Computed values

| Compound | Space group | Method | Remark | Result | experiment |
|---|---|---|---|---|---|
| CaMnAl2O6 | No. 14 | r2SCAN+U | - | formation energy with respect to competing phases 18 meV/atom | - |
| SnS6 | P-1 | r2SCAN+rVV10 | - | mass per unit volume 2.87 g/cm^3; formation energy with respect to competing phases 21 meV/atom; cohesive energy (E_coh) 3.33 eV per atom | - |
| K2Ba3Nb2Re2O13 | No. 139 | r2SCAN | - | enthalpy of formation -2.59 eV per atom | - |
| TiMo3Sn2 | No. 12 | r2SCAN | - | V/N 19.4 Å3/atom | - |
| Cr4Co11H15 | No. 87 | r2SCAN | - | mass per unit volume 7.30 g/cm^3; formation energy with respect to competing phases 96 meV/atom; cohesive energy (E_coh) 3.27 eV per atom; N(E_F) 0.43 per eV per atom | - |
| FeWCl6 | No. 51 | r2SCAN+U+rVV10 | with spin-orbit coupling | formation energy with respect to competing phases 86 meV/atom | - |
| CsRb2TlAt4(111) slab | No. 25 | r2SCAN+rVV10 | - | surface energy per unit area 0.17 J/m2 | - |
| HgBeSe2 | No. 122 | HSE06 | - | calculated smallest direct band-gap energy E_g,dir 1.90 eV | - |
| VTe2 | No. 12 | r2SCAN+rVV10 | - | V/N 25.9 Å3/atom | volume 24.47 Å³/atom (diffraction) |
| Sc2MoO5 | P-1 | r2SCAN | - | enthalpy of formation -3.10 eV per atom | - |
| CuCoO2 | No. 199 | r2SCAN+U | - | V/N 16.3 Å3/atom | CuCoO2 (R-3m): volume 10.05 Å³/atom (diffraction) |
| Co3Ga(001) slab | No. 123 | r2SCAN | - | surface energy per unit area 1.90 J/m2 | - |